compound & space group & case & method & remark & result & experiment \\
\hline
Bi$_5$Sb$_7$(010) surface & No. 8 & 19.9 Å thick layer & hybrid DFT (HSE06) & - & conduction band minimum below the vacuum level 4.1 eV & - \\
ZnTiSiO5 & Cc & In substituting for Zn, 1 in 4 & hybrid DFT (HSE06) & - & a-axis lattice constant 7.044 Å; b lattice parameter 8.208 Å; c lattice constant 7.196 Å; avg. dopant–NN distance (4 neighbors) 2.152 Å; volume change per atom -0.031 % & - \\
Co$_2$Ge$_3$O$_8$ & No. 12 & - & HISS & - & maximum local spin moment 2.679 Bohr magnetons & - \\
Nb$_3$Ru$_4$In & No. 166 & substitutional zirconium on the niobium site (8-fold site), 1 of 12 replaced & MS1 & - & electronic density of states near the Fermi level (within about 0.4 eV) 0.961 states/eV per atom & - \\
Bi$_2$O$_2$Se & No. 15 & - & DFT (LDA) & - & heat of formation -0.9 eV/atom & Bi2O2Se (I4/mmm): formation enthalpy = -438 kJ/mol (give or take 0.035, at 298 K, from decomposition pressures) \\
CaY$_2$Cu$_6$(10$\bar{1}$0) surface & No. 191 & 12.5 Å thick layer & DFT (r2SCAN) & doubtful & electronic density of states near the Fermi level (within about 0.2 eV) 0.592 states/eV per atom & - \\
Pt$_3$Ag & No. 12 & - & DFT (r2SCAN) & - & a-axis lattice constant 4.791 Å; b lattice parameter 2.766 Å; c lattice constant 9.584 Å & - \\
Sr$_3$InAlSi$_2$ & No. 44 & - & DFT-PBEsol & - & frequency of the lowest Γ-point optical mode (negative values denote imaginary frequencies) 70.78 cm⁻¹ & - \\
BaSrTi2O6 & R3m & - & DFT (r2SCAN) & - & V/N 12 Å^3/atom & - \\
InAl$_4$P$_4$As(11$\bar{2}$0) surface & No. 160 & 7.9 Å thick layer & PBEsol+D3(BJ) & - & calculated E$_{gap}$ 1.3 eV & - \\
InAl$_3$Sb$_4$(010) surface & No. 8 & 6.6 Å thick layer & DFT (LDA) & - & ionization energy 5.0 eV & - \\
MgNiP & No. 194 & substitutional selenium on the phosphorus site, 1 of 8 replaced & DFT-PBEsol & - & electronic density of states near the Fermi level (within about 0.4 eV) 0.448 states/eV per atom & - \\
HfZr$_2$ & No. 191 & - & DFT (r2SCAN) & - & V/N 23 Å^3/atom & - \\
RbYbO$_2$ & No. 166 & substitutional nitrogen on the oxygen site, 1 of 14 replaced & hybrid DFT (HSE06) & doubtful: it includes the strain energy of another functional's geometry & substitution energy E$_{sub}$ 5.5 eV & - \\
YScN2 & P-3m1 & P substituting for N (next to 6 Y), 1 in 24 & DFT (r2SCAN) & - & substitution energy E$_{sub}$ 3.3 eV & - \\
ordered GeS$_{0.25}$Se$_{0.25}$Te$_{0.5}$ & R3m & neutral Ge antisite on the S site (Ge$_\text{S}$), relative to the pure elements, supercell of 32 atoms & DFT-PBEsol & - & E$_f$ 1.4 eV & - \\